Calculated properties

formula & space group & functional & result & expt. \\
\hline
KNa$_{2}$CrO$_{4}$ & I$\bar{4}$2m, No. 121 & r2SCAN+U & calculated E$_{g}$ 0.6 eV & - \\
PaUW$_{2}$B$_{6}$ & P$\bar{6}$m2, No. 187 & PBE & formation energy from the elements -0.5 eV/atom & - \\
LiAlGe & F$\bar{4}$3m, No. 216 & PBE & mean atomic volume 18 A^3/atom & volume 17.81 Å³/atom (293 K, diffraction) \\
CuGe$_{4}$P$_{3}$ & R3m, No. 160 & PBE & mean atomic volume 21 A^3/atom & - \\
(As$_{4}$S$_{4}$)$_{2}$(SCl$_{2}$) & P1, No. 1 & r2SCAN+D4 & D$_{calc}$ 3.13 g/cm3; formation energy with respect to competing phases 111 meV per atom & - \\
MgZnSe2 & I-42d & r2SCANh & calculated smallest direct gap 3.17 eV; D$_{calc}$ 4.21 g/cm3; formation energy with respect to competing phases 14 meV per atom & - \\
WFe$_{2}$ & Fd$\bar{3}$m, No. 227 & PBE & calculated E$_{g}$ 0.0 eV & - \\
double perovskite La$_{2}$MgZrO$_{6}$ & - & PBE & D$_{calc}$ 6.01 g/cm3; formation energy with respect to competing phases 17 meV per atom; cohesive energy E$_{c}$ 6.79 eV/atom & - \\